First-principles data

HfPd2Ag in #123 by DFT (r2SCAN) => mean atomic volume 16.7 Å^3/atom
Zn2Sn3O8 in #12 by MACE-MPA-0+D3(BJ) (machine-learned potential) => mean atomic volume 12.6 Å^3/atom
B2 NiMn, uniaxial [111] strain of +1.5% by HISS => mean atomic volume 13.1 Å^3/atom; vs experiment: unstrained NiMn (Pm-3m): volume = 13.23 Å³/atom (diffraction)
BaZnCu in #187 by r2SCAN+D3(BJ)-ATM => mean atomic volume 25.8 Å^3/atom
YScIn2N4 in #119 by MS0 => mean atomic volume 12.9 Å^3/atom
Ba2LaNbO6 in I4/m, +0.8% uniaxial strain along [100] by DFT (r2SCAN) => mean atomic volume 16.2 Å^3/atom; vs experiment: unstrained Ba2LaNbO6 (C2/m): volume = 15.61 Å³/atom (300 K, diffraction)
MoPt2Au in #123 by HSE12s => mean atomic volume 15.6 Å^3/atom
Hg2GeSiAs4 in #82, uniaxial [001] strain of +1% by PBEsol+D3 => mean atomic volume 24.0 Å^3/atom
Mg2SeTe in #123 by DFT (r2SCAN) => mean atomic volume 23.5 Å^3/atom
BiSb3S6 in #8, pressurized to 1.5 GPa by DFT (LDA) => mean atomic volume 23.2 Å^3/atom
MgScInGa in #47 by HSE12s => mean atomic volume 20.1 Å^3/atom
Cd2Cu in #123 by MACE-MPA-0 (machine-learned potential) => mean atomic volume 18.2 Å^3/atom
CdSe in Fm-3m by DFT (r2SCAN) => mean atomic volume 23.0 Å^3/atom; vs experiment: CdSe (P63mc): volume = 28.05 Å³/atom (diffraction)
gamma′-trinickel aluminide, uniaxial [001] strain of +1% by hybrid DFT (HSE06) => mean atomic volume 11.1 Å^3/atom
AlB3P4 in Cm by GFN1-xTB (tight binding) => mean atomic volume 14.3 Å^3/atom
Li3PTe4 in #121 by hybrid DFT (HSE06) => mean atomic volume 29.6 Å^3/atom
Ga5N2As3 in R3m, at 3 GPa by DFT (PBEsol) => mean atomic volume 17.3 Å^3/atom
Cu2InGaSe2Te2 in C2 by hybrid DFT (HSE06) => mean atomic volume 26.3 Å^3/atom
YTiBr6 in #146 by BEEF-vdW => mean atomic volume 34.4 Å^3/atom
YSn2N3 in #139 by DFT (PBEsol) => mean atomic volume 14.2 Å^3/atom
WFe2Ni in #123, pressurized to 2.5 GPa by DFT (PBEsol) => mean atomic volume 11.3 Å^3/atom
Pd7Ni in #225 by TM (remark: doubtful: the run may have ended in a false, metastable or unconverged electronic or spin state) => mean atomic volume 14.2 Å^3/atom
ZnAl2HfO6 in #146 by MACE-MPA-0 (machine-learned potential) => mean atomic volume 10.0 Å^3/atom
AgIn2AsS2 in #119, pressurized to 1 GPa by MACE-MPA-0 (machine-learned potential) => mean atomic volume 26.4 Å^3/atom